When TiHf2TaO8 (P2) is calculated with MACE-MPA-0 (machine-learned potential), the isotropic shear modulus μ (Hill approximation) is 41.66 GPa, the polycrystalline Young's modulus (Hill) is 115.1 GPa, the polycrystalline Poisson's ratio ν (Hill average) is 0.381, the longitudinal sound velocity v_l (polycrystalline) is 5.420 km s⁻¹, the transverse sound velocity v_t of the polycrystalline aggregate is 2.377 km s⁻¹ and the Θ_D (elastic) is 336.4 K.
When alpha-quartz SiO2 (P3221) is calculated with HSE06 hybrid DFT, the calculated E_g (direct) is 7.990 eV. Experimentally, SiO2 (P42/mnm) has an optical gap of 8.75 eV (single crystal, 290 K, optical absorption threshold).
We ran r2SCAN meta-GGA on a 2D form of PtAsF (+3% uniaxial strain in its plane, at right angles to a shortest lattice vector) and found that its strain energy E_s is 4.492 meV atom⁻¹ and its uniaxial stress as force per unit width (positive for tension) is 1.530 N/m.
When MgHgZn6S8 (P3m1) is calculated with DFT-LDA (remark: doubtful: it includes the strain energy of another functional's geometry), the ΔH_f is -0.9 eV per atom.
We ran DFT-LDA on CaZnBr4 (P2/m) and found that its m_h* (harmonic average over directions) is 0.864 m_e.
When orthorhombic barium bromide (Pnma) is calculated with GGA-PBE, the atomic volume is 35 A^3/atom. Experiment gives it a volume of 33.90 Å³/atom (diffraction).
We ran GGA-PBE on orthorhombic perovskite barium plumbate (-1% uniaxial strain along [100]) and found that its strain energy E_s is 0.794 meV atom⁻¹ and its uniaxial stress (+ tensile, − compressive) is -1.456 GPa.
When a 2D form of SnHgS2 is calculated with GGA-PBE, the mean in-plane stiffness (2D Young's modulus) is 25.19 N/m.
We ran GGA-PBEsol on LiCa2Al (Fm-3m) and found that its atomic volume is 27 A^3/atom.
When ordered In0.5Ga0.5P0.5As0.5 (P3m1) is calculated with HSE06@PBE, the calculated E_g (direct) is 0.828 eV.
We ran DFT-LDA on Li2ClBr (R-3m) and found that its calculated E_g is 5.2 eV.
When HfAl2MgO6 (P4/mmm) is calculated with GGA-PBE (remark: without LO-TO splitting), the highest phonon wavenumber at q = 0 (without LO–TO splitting) is 842 1/cm.
When rhombohedral bismuth(III) selenide is calculated with PBE+D3(BJ), the elastic modulus C33 is 45.71 GPa, the elastic modulus C44 is 28.63 GPa and the polycrystalline Poisson's ratio ν (Hill average) is 0.244.
When α-cobalt (P63/mmc) is calculated with GGA-PBEsol, the density of states within about 0.2 eV of the Fermi energy is 0.852 states/eV per atom, the spin polarization near the Fermi level is -62.55 % and the largest on-site spin moment is 1.553 μ_B. Experimentally, it has an ordered moment of 1.71 μB (powder, for Co).
When CrMoW3N5 (P3m1) (+1% uniaxial strain along [0001], other dimensions held) is calculated with SevenNet-l3i5 (machine-learned potential), the strain energy E_s is 2.136 meV atom⁻¹ and the uniaxial stress (+ tensile, − compressive) is 6.653 GPa.
We ran GGA-PBE on FeNbSi (Pnma) and found that its length of lattice vector a is 6.228 angstrom, its unit-cell parameter b is 3.735 angstrom and its lattice parameter c is 7.008 angstrom. As measured, FeNbSi (Pnma) has a = 6.236 Å (Guinier powder X-ray diffraction, on the paper's own axes).